DFT results

hexagonal Ti-Au-Ga compound TiAu₂Ga [P6₃/mmc, hexagonal], on the lattice of TiPt2Ga | r²SCAN | mean distance to the nearest neighbour 2.603 Å | mean distance from the Au site to its 11 nearest neighbours 2.732 Å
ilmenite-type ZnTiO₃, +2.4% biaxial strain in the (0001) plane, other dimensions held | PET-OMat-S (machine-learned potential) | energy relative to the unstrained cell 16.58 meV/atom | mean in-plane stress, positive in tension 9.837 GPa
monoclinic Bi-Pd compound Bi₂Pd [C2/m, monoclinic] | r²SCAN | density of states within about 0.4 eV of the Fermi level 0.420 states/eV per atom
orthorhombic Ga₂In₄N₃As₃ [Pmm2, orthorhombic] | revTPSS (remark: doubtful: it includes the strain energy of another functional's geometry) | formation energy 0.06 eV/atom
Mg4Mn4SiGe3 [I4mm] | SevenNet-0 (machine-learned potential) | bulk modulus 53 GPa
hexagonal titanium nitride (TiN) [P6̄2m, hexagonal], on the lattice of TiO | HSE06 | calculated band gap 0.00 eV [observed: unstrained TiN (rock-salt (B1), Fm-3m): band gap = 0 eV (a metal, no gap)]
Zr2AuZn [Pmmm] | PET-OMat-S (machine-learned potential) | bulk modulus 110 GPa
tetragonal Pd-Au-Zn compound Pd₂AuZn₃ [P4/mmm, tetragonal], +1% biaxial strain in the (001) plane | PBEsol (remark: without LO-TO splitting) | highest zone-center phonon 203 cm-1
CdS [R3m] | r²SCAN (remark: without LO-TO splitting) | highest zone-center phonon 295 cm-1 [observed: CdS (F-43m): highest zone-centre phonon = 246 cm⁻¹ (film, 4.1 nm, 100 K, in situ resonant Raman)]
trigonal In-La-Pt-Al compound InLaPt₂Al₂ [P3̄m1, trigonal] | rev-vdW-DF2 | volume 20.3 Å³/atom
monoclinic lutetium titanium oxide (Lu₂TiO₅) [C2/c, monoclinic] | PBEsol (remark: doubtful) | hole mass (harmonic mean over directions) 3.364 m_e
hexagonal WSi₂ | PBEsol (remark: without LO-TO splitting) | highest zone-center phonon 419 cm-1 [observed: WSi2 (I4/mmm): highest zone-centre phonon = 450 cm⁻¹ (film, Raman scattering)]